We ran MACE-MPA-0 (machine-learned potential) on Mo7N8Nb (P3m1) and found that its B0 is 366 GPa.

When NiAs-type CuSn is calculated with GGA-PBEsol, the Debye temperature derived from elastic moduli is 278.0 K.

We ran GGA-PBE on ordered Ba0.5Sr0.5ZrO3 (R3m) and found that its electron effective mass m* is 0.50 mₑ.

Experiment gives LuH2 (Fm-3m) a volume of 10.62 Å³/atom (diffraction). We ran GGA-PBE on fluorite-type LuH2 (Fm-3m) and found that its average volume per atom is 10.5 Å³/atom.

We ran GGA-PBE on As3Mn3V (C2/m) and found that its highest spin moment of any atom is 3.100 μB.

We ran r²SCAN on CuNaS (P4/nmm) ((001)-plane biaxial strain: +3%) and found that its calculated band gap Eg is 0.77 eV.

We ran r2SCAN+D3(BJ) on BrMgNZn (R3m) and found that its electron effective mass m* is 0.19 mₑ.

When Ba2FeTaO6 (barium iron tantalate) (P4/mmm) (+1.5% shear, axes [001] and [110]) is calculated with PET-OMat-S (machine-learned potential), the elastic strain energy is 0.960 meV per atom and the shear stress is 1.464 GPa.

We ran r²SCAN on AuTlTe2 (I-4m2) (-0.75% biaxial strain in the (001) plane) and found that its softest optical mode frequency at q = 0 (negative if unstable) is 33.22 cm^-1.

We ran AM05 on Fe2MnNi6Pt3 (Pmm2) ((100)-plane biaxial strain: +1.2%) and found that its DOS within ~0.4 eV of EF is 0.851 states/eV per atom, its electron spin polarization in an energy window around EF is -34.72 % and its highest spin moment of any atom is 3.417 μB.

We ran MACE-MPA-0 (machine-learned potential) on ordered Si0.5Ge0.5 (I-4m2) and found that its average volume per atom is 21.7 Å³/atom.

We ran GGA-PBE on Cd2AsBr (R-3m) (on the lattice of Cd2AsI) and found that its DOS within ~0.2 eV of EF is 0.228 states/eV per atom and its average vF is 5.496 10⁵ m/s.

We ran GGA-PBEsol on C6Si5Zr (P3m1) (remark: doubtful) and found that its mh* (harmonic average over directions) is 0.575 mₑ.

When CuSe2O5 (C2/c) (-0.75% biaxial strain in the (010) plane) is calculated with r2SCAN+D3(BJ) (remark: not the ground state; doubtful), the calculated band gap Eg is 0.87 eV.

When LuMg6Sc (P-6m2) is calculated with PET-OMAD-S (machine-learned potential), the average volume per atom is 22.9 Å³/atom.

We ran GGA-PBE on Fe3Ge2Mn3 (R-3m) (remark: doubtful) and found that its DOS within ~0.2 eV of EF is 0.605 states/eV per atom, its electron spin polarization in an energy window around EF is 73.91 % and its highest spin moment of any atom is 2.568 μB.

Experiment gives Al0.5In0.5N (alloy, wurtzite, P63mc) an optical gap of 2.56 eV (film, sputtered on sapphire, degenerate n-type 10^20-10^21 cm-3, Burstein-Moss shifted). We ran SCAN on AlInN2 (P-4m2) and found that its calculated direct band gap is 1.528 eV.

When Ge2MgO6Te (Fm-3m) is calculated with HSE, the calculated band gap Eg is 3.31 eV.

When CrNbCN (R3m) is calculated with revTPSS, the total magnetic moment per atom is 0.49 μB per atom.

When half-Heusler BiCoZr is calculated with r²SCAN, the enthalpy of formation is -0.45 eV atom⁻¹.

When Os2Sc (P63/mmc) is calculated with r²SCAN, the DOS within ~0.4 eV of EF is 0.842 states/eV per atom.

When K3Sb (P63/mmc) is measured, the band gap is 1.1 eV (hexagonal, Na3As type, n-type). When K3Sb (P63/mmc) is calculated with PBE0, the calculated band gap Eg is 1.50 eV.

We ran GGA-PBEsol on Ge3O12Pb3W (R3) ((0001)-plane biaxial strain: +2%) (remark: doubtful) and found that its electron effective mass m* is 2.12 mₑ.

Measurements on MnNb4S8 (P63/mmc) find a net moment of 0.323 μB/atom (at 2 K, by magnetometry, on a single crystal). We ran GGA-PBE on MnNb4S8 (P63/mmc) (remark: not the ground state) and found that its total magnetic moment per atom is 0.25 μB per atom.